Calculated properties

* hexagonal Laves phase Fe2Nb: PBE0 total magnetic moment per atom 1.59 Bohr magnetons per atom
* rocksalt KI: PBE+D3 cell length a 7.005 Å [experiment: a = 7.05 Å (298 K)]
* RhSn2 (I4/mcm): AM05 cell length a 6.395 Å, unit-cell parameter c 5.652 Å [experiment: a = 6.398, c = 5.643 Å (CuAl2 type, quenched from above 500 C)]
* alpha-V2O5: r2SCAN+D4 formation energy per atom -2.50 eV per atom [experiment: formation enthalpy = -380 kcal/mol (298 K)]
* spessartine (Al2Mn3Si3O12): MS2 μ_spin(Mn) 4.28 μB
* CoSb2O6 (P42/mnm): vdW-DF3-opt2 μ_spin(Co) 2.47 μB [experiment: ordered moment = 3.3 μB (powder, for Co, neutron diffraction)]
* trigonal In2Zn3S6 (P3m1), using the r2SCAN-rVV10 relaxed structure: DFT-HSE06 calculated energy band gap 0.79 eV [experiment: band gap = 2.8 eV (optical absorption)]
* tetragonal V5Ge3 (I4/mcm): RPBE total magnetic moment per atom 0.00 Bohr magnetons per atom
* orthorhombic Cs2SO4: DFT-r2SCAN formation energy per atom -2.02 eV per atom [experiment: formation enthalpy = -339.38 kcal/mol (298 K)]
* NaTl-type InLi: revPBE C33 30.8 GPa, C44 22.4 GPa, C66 22.4 GPa [experiment: C44 = 26.66 GPa (single crystal, 293 K, ultrasonic)]
* orthorhombic VCsO3 (Pbcm), at the r²SCAN equilibrium geometry: HISS calculated minimum direct energy gap 5.48 eV
* orthorhombic ZnCs2Ge3Se8 (P212121): DFT-PBEsol cell length a 7.550 Å, b-axis length 12.633 Å, unit-cell parameter c 17.544 Å [experiment: a = 7.576, b = 12.619, c = 17.654 Å (293 K, diffraction, on the paper's own axes)]
* double perovskite NbYSr2O6: revPBE+D3 formation energy per atom -3.10 eV per atom
* Ti4AlN3 MAX phase: BLYP bulk modulus B_0 182 GPa [experiment: bulk modulus = 216 GPa (MAX phase)]
* InAlP2 (I-42d): r2SCAN+rVV10 cell length a 5.676 Å, unit-cell parameter c 11.297 Å
* tetragonal La5Si3 (I4/mcm): SCAN total magnetic moment per atom 0.14 Bohr magnetons per atom
* CsCl-type CsBr: SCAN longitudinal velocity of sound 2.57 km/s, shear sound velocity 1.48 km/s, Debye temperature T_D 143 K [experiment: longitudinal speed of sound = 2.464 km/s (CsCl structure, polycrystal, derived from elastic constants and density, VRH average), transverse speed of sound = 1.393 km/s (CsCl structure, polycrystal, derived from elastic constants and density, VRH average), Debye temperature = 118 K (CsCl type, 298 K, diffraction, X-ray Debye-Waller factors)]
* C15 ZrZn2 (Fd-3m): r2SCAN+D3 total magnetic moment per atom 0.36 Bohr magnetons per atom [experiment: saturation moment per atom = 0.04 μB (0 K, sample A)]
* AuCu3-type Al3U: DFT-r2SCAN formation energy per atom -0.28 eV per atom [experiment: formation enthalpy = -25.2 kcal/mol]
* tetragonal NdB4 (P4/mbm): DFT-HSE06 formation energy per atom -0.62 eV per atom [experiment: formation enthalpy = -266 kJ/mol (give or take 0.016, at 298 K)]
* NiWO4 (P2/c), on the r2SCAN+U structure: PBE0 calculated energy band gap 4.74 eV [experiment: band gap = 3.0 eV (monoclinic wolframite, powder, 300 K, optical absorption)]
* topaz-OH (Al2SiO6H2) (Pnma): r2SCAN+rVV10 E_coh 5.76 eV per atom
* CdI2-type HfTe2: r2SCAN+rVV10 cell length a 3.977 Å, unit-cell parameter c 6.758 Å [experiment: a = 3.95, c = 6.66 Å (hexagonal)]
* zincblende GaAs: r2SCAN+D4 formation energy per atom -0.45 eV per atom [experiment: formation enthalpy = -17 kcal/mol (298 K)]